Al2GaInSb4 (P-4m2, #115); r2SCAN; reciprocal of the direction-averaged inverse hole effective mass: 0.128 m_0; G_Hill: 29.92 GPa; Young's modulus E in the Hill approximation: 75.32 GPa; elastic constant C11: 97.61 GPa; elastic constant C12: 20.53 GPa
Sn2AgAu (P-3m1, #164); PET-OMat-S (machine-learned potential); lowest optical phonon frequency at Γ (imaginary shown as negative): 53.09 cm^-1
aluminum nitride (AlN) (P63/mmc, #194); rev-vdW-DF2 (remark: without LO-TO splitting); highest phonon wavenumber at q = 0 (without LO–TO splitting): 864 cm^-1 [measured: AlN (F-43m): highest zone-centre phonon = 646 cm⁻¹ (film, infrared spectroscopic ellipsometry)]
potassium iodide (KI) (P63/mmc, #194), at 1 GPa; PBE+D3; bulk modulus K: 15 GPa [measured: KI (NaCl structure, Fm-3m) at ambient pressure: bulk modulus = 12.2 GPa (298 K, from single-crystal elastic constants)]
Ni (Fm-3m), no spin; AM05; total energy relative to the FM-initialised calculation: 58.84 meV per Ni atom
VSn4S9Se (P3m1), +2.4% biaxial strain in the (0001) plane; PBE+D3(BJ); a: 3.695 Å; c-axis length: 28.08 Å; mass density: 4.466 g/cm³; ⟨dNN⟩: 2.567 Å; shortest V–X distance (X in the first shell): 2.415 Å; maximum first-shell bond length around vanadium: 2.591 Å
CuCo2AlO4 (C2/m), +1.5% biaxial strain in the (001) plane, other dimensions held; PBEsol; DOS within ~0.2 eV of EF: 0.346 states/eV per atom; elastic strain energy: 6.560 meV atom⁻¹; ⟨σ∥⟩ (tension positive): 7.212 GPa
AlGa3P3As (Cm, #8); PBEsol; a: 12.89 Å; unit cell dimension b: 3.888 Å; c-axis length: 6.737 Å; mass density: 4.034 g/cm³; ⟨dNN⟩: 2.365 Å; β (conventional cell): 100.0 °
2H graphite (carbon), +0.5% biaxial strain in the (0001) plane; HSE06; theoretical energy band gap: 0.0 eV [measured: unstrained C (graphite, P63/mmc): band gap = 0.0 eV (0 K)]
PbB2SiO6 (R-3); PBE; reciprocal of the direction-averaged inverse hole effective mass: 1.533 m_0
SrTiN2 (P4/nmm), at 15 GPa; PBEsol; reciprocal of the direction-averaged inverse hole effective mass: 0.275 m_0
brookite titanium dioxide, +5.4% shear strain between [010] and [001]; HSE06; theoretical minimum direct band gap: 3.912 eV [measured: unstrained TiO2 (brookite, Pbca): band gap = 3.2 eV (direct)]
AlGa2In2P5 (R3m, #160); RPBE; reciprocal of the direction-averaged inverse hole effective mass: 0.248 m_0
face-centered cubic silver; PET-OMat-S (machine-learned potential); G_Hill: 21.73 GPa; Young's modulus E in the Hill approximation: 60.22 GPa; elastic constant C11: 102.5 GPa; elastic constant C12: 80.10 GPa; elastic constant C44: 33.82 GPa [measured: shear modulus = 28 GPa (fcc), Young's modulus = 79 GPa (polycrystal, 291 K, worked, static or longitudinal vibrations), C11 = 124 GPa (A1, single crystal, 298 K, adiabatic), C12 = 93.4 GPa (single crystal, 293 K), C44 = 46.1 GPa (single crystal)]
SnSi5C6 (Cm, #8); SevenNet-l3i5 (machine-learned potential); formation energy from the elements: 0.0 eV per atom
CdPb2S3 (P-3m1, #164); PBE; reciprocal of the direction-averaged inverse hole effective mass: 0.281 m_0